Computed values

## SrAl2HfO6 (space group R32)
TPSS results
calculated smallest direct gap: 3.803 eV

## Mg3Cd3S5Se (space group P3m1)
DFT (PBE) results
calculated smallest direct gap: 1.646 eV

## strontium titanium oxide (SrTiO3) (space group R3m), cell parameters taken from BaTiO3
r2SCAN0 results
calculated smallest direct gap: 5.911 eV
experiment: unstrained SrTiO3 (cubic perovskite): smallest direct gap 3.75 eV (298 K, Gamma-Gamma)

## TaN (space group I41md), -1% biaxial strain in the (110) plane
optB88-vdW results
calculated smallest direct gap: 0.864 eV

## AlB2N3 (space group P63mc), -0.5% biaxial strain in the (0001) plane
HSE06@PBE results
calculated smallest direct gap: 6.461 eV

## tantalum oxide (Ta2O5) (space group C2/m), (100)-plane biaxial strain: +1%
DFT (PBE) results
calculated smallest direct gap: 3.312 eV
experiment: unstrained Ta2O5 (Amm2): band gap 4.0 eV (powder, diffuse reflectance)

## ordered LiBr0.75Cl0.25 (space group Pm-3m)
HSE06@PBE results
calculated smallest direct gap: 6.326 eV

## ordered In0.25Ga0.75S (space group P3m1)
PBE0@PBE results
calculated smallest direct gap: 2.822 eV

## ordered Hf0.75Ti0.25S0.25Se1.75, 2D slab
DFT (LDA) results
remark: doubtful: the gap is so narrow that the bands may be crossed or inverted
calculated smallest direct gap: 0.086 eV

## silver tantalum oxide (AgTaO3) (space group R-3c), +1.5% [0001] uniaxial strain, lateral dimensions fixed
hybrid DFT (HSE06) results
calculated smallest direct gap: 3.256 eV

## ordered Cd0.5Hg0.5Se (space group P3m1), +1% biaxial strain in (0001), no Poisson relaxation
hybrid DFT (HSE06) results
calculated smallest direct gap: 0.546 eV

## Si3Sn (space group P-4m2)
DFT (PBEsol) results
remark: doubtful: the gap is so narrow that the bands may be crossed or inverted
calculated smallest direct gap: 0.400 eV

## ordered In0.25Ga0.25Sc0.5N (space group P3m1), cell parameters taken from InGaAl2N4
DFT (PBE) results
calculated smallest direct gap: 1.816 eV

## LuYSc2O6 (space group P4/mmm)
DFT (r2SCAN) results
calculated smallest direct gap: 2.979 eV

## cubic SrZrO3, 5 GPa
LAK results
calculated smallest direct gap: 4.395 eV

## ordered CdSn0.5Ge0.5O3 (space group R3)
PBE+rVV10L results
calculated smallest direct gap: 0.928 eV